Computed values

Crystal & Space group & expt. & Functional & Result \\
\hline
Ga$_{4}$O$_{8}$Sn & No. 12 & - & r²SCANh & computed direct gap E$_{g}$^dir 3.94 eV; computed E$_{gap}$ with SO coupling 3.91 eV; ρ$_{calc}$ 5.87 g/cc; signed distance to the hull of all other phases (positive above) 10 meV per atom \\
O$_{8}$Sc$_{2}$V$_{3}$ & No. 36 & - & HSE06 & computed direct gap E$_{g}$^dir 1.61 eV \\
GaIn$_{2}$P$_{3}$ & No. 119 & - & HSE06 & computed direct gap E$_{g}$^dir 1.59 eV \\
kagome-staircase nickel orthovanadate & - & band gap 2.29 eV (Kagome staircase, single crystal, 300 K, optical absorption) & r²SCAN+U+rVV10 & computed direct gap E$_{g}$^dir 2.90 eV \\
CdSSe$_{4}$Zn$_{4}$ & No. 44 & - & HSE06 & computed direct gap E$_{g}$^dir 2.24 eV; computed E$_{gap}$ with SO coupling 2.12 eV; ρ$_{calc}$ 5.08 g/cc; signed distance to the hull of all other phases (positive above) 13 meV per atom \\
Ag$_{2}$Al$_{2}$S$_{3}$Se & No. 5 & - & HSE06 & computed direct gap E$_{g}$^dir 2.96 eV \\
AlLiMgMo$_{3}$O$_{12}$ & No. 33 & - & HSE06 & computed direct gap E$_{g}$^dir 5.51 eV; computed E$_{gap}$ with SO coupling 5.47 eV; ρ$_{calc}$ 3.27 g/cc; signed distance to the hull of all other phases (positive above) 8 meV per atom \\
CdIn4P4S & R3m & - & HSE06 & computed direct gap E$_{g}$^dir 1.25 eV \\